{"formula": "VAu3", "sg": "P4/nmm", "case": "(001) surface, 13.3 Å film", "xc": "HSE06", "remark": "doubtful: it includes the strain energy of another functional's geometry", "surface energy [J/m2]": 1.06}
{"formula": "fergusonite YNbO4", "sg": "C2/c", "case": "Ga substituting for Nb, 1 in 4", "xc": "LDA", "calculated widest gap near the Fermi level [eV]": 3.441, "calculated gap between filled and empty levels [eV]": 0.044, "observed": "undoped YNbO4 (C2/c): band gap = 4.4 eV (transmittance)"}
{"formula": "Ti4Cu3", "sg": "P6/mmm, hexagonal", "xc": "r²SCAN", "density [g/cm³]": 6.290, "mean distance to the nearest neighbour [Å]": 2.519, "lattice constant a [Å]": 4.886, "lattice constant c [Å]": 4.878, "mean distance from Ti to its 14 nearest neighbours [Å]": 2.870}
{"formula": "wolframite-type InVO4", "sg": "P2/c, monoclinic", "case": "Te_In, 1 out of 4", "xc": "r²SCAN", "substitution energy [eV]": 2.67}
{"formula": "LiYB4H16", "sg": "P-42m, tetragonal", "case": "Va_H^0 (site 2 of 3), 44-atom cell, chemical potentials of the pure elements", "xc": "r²SCAN", "remark": "doubtful: it includes the strain energy of another functional's geometry", "defect formation energy [eV]": 1.78}
{"formula": "Hf3Co", "sg": "Cmcm, orthorhombic", "case": "Va_Hf^0 (14-fold site), 24-atom simulation cell", "xc": "HSE12", "density of states within about 0.4 eV of the Fermi level [states/eV per atom]": 0.733}
{"formula": "YRu4Sn6", "sg": "I-42m, tetragonal", "case": "Bi_Sn (site 1 of 2), 1 out of 18", "xc": "HISS", "density of states within about 0.4 eV of the Fermi level [states/eV per atom]": 0.380}
{"formula": "Zr6Zn5In", "sg": "Immm, orthorhombic", "xc": "PBEsol", "calculated band gap [eV]": 0.00}